Au by GGA-PBEsol → ρ(300 K) 2.4 μΩ·cm [observed: resistivity = 2.3 μΩ cm (298 K)]
TaVWC2 (R3m) by GGA-PBEsol → heat of formation -0.42 eV atom⁻¹
rock-salt PbSe (Fm-3m) by GGA-PBEsol → κl,avg (300 K) 1.876 W/m·K, directionally averaged lattice thermal conductivity at 300 K without isotope scattering 1.886 W/m·K [observed: thermal conductivity = 0.017 W/(cm K) (298 K, lattice part)]
SrZnSbF (P4/nmm, No. 129) by DFT-LDA → atomic volume 20.3 A^3/atom
cubic SrF2 (Fm-3m, No. 225) by GGA-PBEsol → atomic volume 16.0 A^3/atom [observed: volume = 15.54 Å³/atom (diffraction)]
β-LiAl (Fd-3m), -1% uniaxial strain along [110] by r²SCAN (remark: doubtful: the k-mesh, or the interpolation on it, may be too coarse) → ρ(300 K) 37.3 μΩ·cm [observed: unstrained LiAl (NaTl type, Fd-3m): resistivity = 10 μΩ cm (approximate value)]
CdTe, under biaxial strain of +1.5% in the (001) plane by mBJ → CBM effective mass 0.14 m_e [observed: unstrained CdTe (F-43m): electron mass = 0.11 m_e (density-of-states)]
WB2 (R-3m, No. 166) by r²SCAN → density of states within about 0.2 eV of the Fermi energy 0.289 states/eV per atom, intraband plasma frequency ωp (isotropic average) 6.813 eV, basal-plane Drude plasma energy ħω_p 6.133 eV, bare c-axis plasma frequency ωp,c 8.003 eV, directionally averaged resistivity–mean free path product 8.266 10⁻¹⁶ Ω m², bulk resistivity × MFP, basal plane 9.541 10⁻¹⁶ Ω m²
BeZnS2 (P3m1, No. 156), uniaxial strain ∥ [0001]: +2% by GGA-PBEsol → bulk elastic modulus 81 GPa
Pt, under biaxial strain of +2.4% in the (001) plane by r²SCAN → calculated VBM–CBM gap 0.00 eV [observed: unstrained Pt (Fm-3m): band gap = 0 eV (a metal, no gap)]
YPb3 (Pm-3m, No. 221), in the unit cell of YIn3 by GGA-PBEsol (remark: doubtful) → density of states within about 0.2 eV of the Fermi energy 0.477 states/eV per atom, ⟨vF⟩ 6.610 10⁵ m/s
ordered AlAs0.5Sb0.5 (P-4m2, No. 115) by PBEsol+SOC → harmonic mean of the directional hole effective masses 0.164 m_e
HfVCSi (P4/mmm, No. 123) by r²SCAN → density of states within about 0.2 eV of the Fermi energy 0.646 states/eV per atom, ⟨vF⟩ 3.212 10⁵ m/s
ScInAlN3 (P3m1, No. 156) by PBEsol on HSE06 bands + spin-orbit coupling → mean mobility of electrons over crystal directions at 300 K 178.6 cm2/V·s, μn (⊥ c, T = 300 K) 185.5 cm2/V·s, electron mobility along the c axis at 300 K 164.7 cm2/V·s, μe along the stress axis at 300 K 164.7 cm2/V·s, mean electron mobility transverse to the applied stress at 300 K 185.5 cm2/V·s, hole mobility at 300 K averaged over x, y and z 81.98 cm2/V·s
ordered Ga0.5Al0.5P (P3m1, No. 156) by PBEsol+D3 → harmonic mean of the directional hole effective masses 0.321 m_e
wurtzite BP (P63mc), +2% biaxial strain in the (0001) plane by PBE+D3 → calculated VBM–CBM gap 1.18 eV [observed: unstrained BP (adamantine, F-43m): band gap = 2.0 eV (300 K)]